Calculated properties

When TiSiO4 (Cmmm, no. 65) is calculated with EV93, the conduction-band effective mass is 0.92 mₑ.

We ran r2SCAN on Al2GaSbAs2 (P1) and found that its orientationally averaged effective hole mass (harmonic average) is 0.231 mₑ, its maximum phonon frequency at Γ (simulation cell) is 354.0 1/cm and its excess enthalpy over a mechanical mixture of R3 Al2GaSb3 and R3 Al2GaAs3 is 20.30 meV per atom.

We ran PBEsol+D3(BJ) on ordered Mg0.75Cd0.25S0.25Te0.75 (R3m, no. 160) and found that its cell volume per atom is 30 Å^3/atom.

We ran LDA on Ag5Pd (R32, no. 155) and found that its ΔE_f is 0.0 eV per atom.

We ran HISS on RbAu3Si (R3m, no. 160) (+1% (11-20) biaxial strain) and found that its calculated band gap is 0.2 eV.

When ordered AgIn0.5Al0.5SSe (P1, no. 1) is calculated with r2SCAN+SOC, the conduction-band effective mass is 0.16 mₑ.

We ran r2SCAN+D4 on 8H-SiC (at 4 GPa) and found that its lowest Γ-point phonon frequency excluding acoustic modes (imaginary reported as negative) is 115.3 1/cm, its ε_∞ (isotropic average) is 6.535, its mean long-wavelength refractive index is 2.556 and its linear birefringence (e-ray index minus o-ray index) is 0.031. Experimentally, SiC (3C, F-43m) at ambient pressure has an electronic permittivity of 6.52 (300 K). Experimentally, SiC (8-layer polytype, P63mc) has a size of the birefringence of 0.0377 (doped, at 584 nm, interference fringes in a prism). Experimentally, SiC (hexagonal, P63mc) at ambient pressure has a refractive index of 2.68 (single crystal, at 495.9 nm, 298 K).

We ran HSE06 on PtIrSi (P4/nmm, no. 129) (fixed PtNiSi cell) and found that its calculated band gap is 0.0 eV.